As measured, CuCr2O4 (I41/amd) has a density of 5.4 g/cm³ (tetragonal spinel). r2SCAN+U gives tetragonal copper chromite (I4_1/amd) a density ρ of 5.40 g/cm3 and a decomposition energy ΔEd (compound minus competing phases) of 15 meV/atom.
When Hg (R-3m) is measured, the volume is 23.35 Å³/atom (diffraction). r2SCAN+D4 gives alpha-mercury (R-3m) (NSP calculation) a cell volume per atom of 25.7 Å³/atom.
DFT-r2SCAN gives HfMoSi (P-62m) a density ρ of 10.18 g/cm3, a decomposition energy ΔEd (compound minus competing phases) of 81 meV/atom, an E_coh of 6.21 eV per atom and a DOS at EF of 0.79 per eV per atom.
When CrSiTe3 (hexagonal, R-3) is measured, the density is 5.621 g/cm³ (calculated from X-ray cell). r2SCAN+rVV10 predicts that chromium silicon telluride (P-31m) has a density ρ of 5.43 g/cm3 and an E_coh of 3.54 eV per atom.
r2SCAN+rVV10 gives KAs3O4Cl2 (P1) an enthalpy of formation of -1.39 eV per atom.
r2SCAN+rVV10 gives InLuTe (P4/nmm) a density ρ of 8.68 g/cm3, a decomposition energy ΔEd (compound minus competing phases) of 176 meV/atom, an E_coh of 4.13 eV per atom and a DOS at EF of 0.75 per eV per atom.
DFT-PBEsol gives tantalum oxyphosphate (C2/c) an enthalpy of formation of -2.64 eV per atom.
DFT-HSE06 predicts that AuNaTe (P6_3/mmc) has a computed bandgap of 0.00 eV.
r2SCAN+rVV10 predicts that Na3SH3Se2 (Cm) has a density ρ of 2.67 g/cm3, a decomposition energy ΔEd (compound minus competing phases) of 3 meV/atom and an E_coh of 2.84 eV per atom.
DFT-PBE gives CaMg2 (P63/mmc) (wavelength: 250, thickness: 10) a C* of 5, a fraction of incident solar radiation absorbed by a flat surface of 20 %, a T_vis (10 nm film) of 45 % and a spectral width of the hyperbolic region of 0.00 eV.
optB86b-vdW gives Ge2Sb2TeSe2S2 (P-3m1) a magnetic moment of 0.00 Bohr magnetons per atom.
DFT-r2SCAN predicts that Li2SrZrF8 (I-4) has an enthalpy of formation of -3.83 eV per atom.